When KHgZnF6 (space group P-31c, #163) is calculated with r²SCAN, the V_zz at the Hg nucleus is 9.36 ×10²¹ V/m² and the electric field gradient asymmetry η at the mercury nucleus is 0.00. When BeAs2 (space group P21/c, #14) is calculated with HSE06 + spin-orbit coupling, the S_undoped(600 K) with DOS scattering is 498 μV/K. We ran r²SCAN on Co6Pt12Cu (space group R-3, #148) and found that its electric field gradient asymmetry η at the cobalt nucleus is 0.37. We ran r2SCAN with HSE06 band edges on hafnium incorporated on the samarium sublattice in Sm(SeO3)Cl (space group Pnma, #62) (in equilibrium with the host's decomposition products) (remark: further charges may be stable) and found that its formation energy in the +1 charge state with the Fermi level at the valence band maximum is -1.01 eV. We ran r²SCAN on the 197Au Mössbauer spectrum of YNiAuSi2 (space group I-4m2) and found that its electric quadrupole splitting at the gold nucleus is -0.29 mm/s, its V_zz at the Au nucleus is -2.75 ×10²¹ V/m² and its electric field gradient asymmetry η at the gold nucleus is 0.00. We ran HSE06 + spin-orbit coupling on CaSn2S3 (space group I4/mmm, #139) and found that its c-axis Seebeck coefficient α_c (undoped, T = 900 K) is -7 μV/K. When Cu2AuSn4 (space group R-3m, #166) is calculated with r²SCAN, the absolute value of the nuclear quadrupole coupling constant of gold is 149 MHz and the highest pure quadrupole resonance frequency of gold is 74.4 MHz. When AuH3SBr3 (space group Pc, #7) is calculated with r2SCAN+rVV10, the V_zz at the Au nucleus is -16.5 ×10²¹ V/m², the electric field gradient asymmetry η at the gold nucleus is 0.02, the absolute value of the nuclear quadrupole coupling constant of gold is 219 MHz and the highest pure quadrupole resonance frequency of gold is 109 MHz. When Zr6MnSb2 (space group P-62m, #189) is calculated with r2SCAN + spin-orbit coupling, the local orbital moment on Mn for spin quantisation along the c axis is -0.003 Bohr magnetons and the orbital magnetic moment of manganese with spins along [210] is -0.007 Bohr magnetons. We ran r2SCAN+rVV10 shifted to the HSE06 gap on K3TiBr7 (space group Cm, #8) and found that its direct-transition absorption coefficient α(589 nm) is 3.7 per μm. When NiPt3 (space group P-6m2, #187) is calculated with r²SCAN, the nickel site moment is 1.18 Bohr magnetons. We ran r²SCAN on NiPd3Pt4 (space group C2/m, #12) and found that its V_zz at the Ni nucleus is 3.60 ×10²¹ V/m², its electric field gradient asymmetry η at the nickel nucleus is 0.26, its absolute value of the nuclear quadrupole coupling constant of nickel is 14.1 MHz and its highest pure quadrupole resonance frequency of nickel is 7.13 MHz. When Sr6CaMg2 (space group C2/m, #12) is calculated with r²SCAN, the magnetic moment per atom is 0.00 Bohr magnetons per atom. When V4Al3 (space group I4/mmm) is calculated with r²SCAN, the convex hull distance ΔE_hull is 93 meV per atom. When Tl3CrTi2S6 (space group C2/m, #12) is calculated with r²SCAN, the atomic volume is 21.3 Å³/atom. We ran G0W0 from r2SCAN on Ruddlesden–Popper Sr3Ti2O7 (space group I4/mmm, #139) (using the r²SCAN-relaxed structure) and found that its calculated band gap is 3.65 eV. Measurements on Sr3Ti2O7 (I4/mmm) find a band gap of 3.44 eV (powder, 295 K, diffuse reflectance). When magnesium incorporated on the aluminum sublattice paired with magnesium incorporated on the aluminum sublattice in rhombohedral lanthanum aluminium oxide is calculated with HSE (remark: the host may rearrange around Mg_Al–Mg_Al(+1); the host may rearrange around Mg_Al–Mg_Al(0); a level of Mg_Al–Mg_Al may be missing), the (0/1+) charge transition level above the VBM is 0.28 eV and the (0/1+) charge transition level below the CBM is 5.19 eV. We ran r2SCAN shifted to the HSE06 gap on Rb6Pd2O5 (space group Cm, #8) and found that its direct-transition absorption coefficient α(589 nm) is 52 per μm. When TiFe14Al (space group Cmmm, #65) is calculated with r2SCAN + spin-orbit coupling, the MAE per unit volume is 0.22 MJ/m³, the magnetocrystalline anisotropy energy is 0.019 meV per magnetic atom, the anisotropy field B_a is 0.27 T, the magnetic hardness parameter is 0.26 and the upper limit of the energy product is 384 kJ/m³. When HfSnMoO6 (space group P42nm, #102) is calculated with r2SCAN shifted to the HSE06 gap, the refractive index at a wavelength of 589 nm is 1.62. When SrCaMn2O6 (space group Cmmm, #65) is calculated with r2SCAN + spin-orbit coupling, the m_orb(Mn) for M ∥ b is -0.016 Bohr magnetons and the local orbital moment on Mn for spin quantisation along the c axis is -0.015 Bohr magnetons. When VTe4 (space group P4/mcc, #124) is calculated with r2SCAN + spin-orbit coupling, the MAE per unit volume is 0.21 MJ/m³ and the magnetocrystalline anisotropy energy is 0.19 meV per magnetic atom. When titanium incorporated on the niobium sublattice in ζ-diniobium pentoxide is calculated with r2SCAN with HSE06 band edges, the no. of unpaired electrons for defect charge +1 is 0.00. When BaIn2O4 (space group P21/c, #14) is calculated with r2SCAN + spin-orbit coupling, the intrinsic Seebeck coefficient at 900 K is -865 μV/K.